Calculated properties

1. Cs2Na2SnSi11As10P2 [Pm]: r²SCANh average volume per atom 28 Å³ per atom
2. Hf2GeC [P63/mmc]: DFT-r2SCAN average volume per atom 16 Å³ per atom
3. BaPbO2 [P3121]: DFT-r2SCAN average volume per atom 20 Å³ per atom
4. magnesium ditantalate [P321]: DFT-r2SCAN average volume per atom 11 Å³ per atom [lab value: MgTa2O6 (P42/mnm): volume = 11.38 Å³/atom (diffraction)]
5. NaMgZnBeScSe5 [Pm]: DFT-r2SCAN average volume per atom 22 Å³ per atom
6. Pd2CuAl [I4/mmm]: DFT-r2SCAN average volume per atom 14 Å³ per atom
7. Ba3PtZrS6 [C2/c]: DFT-r2SCAN average volume per atom 26 Å³ per atom
8. MoGa6Al7Sb6As7F [R3]: r²SCAN+rVV10 average volume per atom 25 Å³ per atom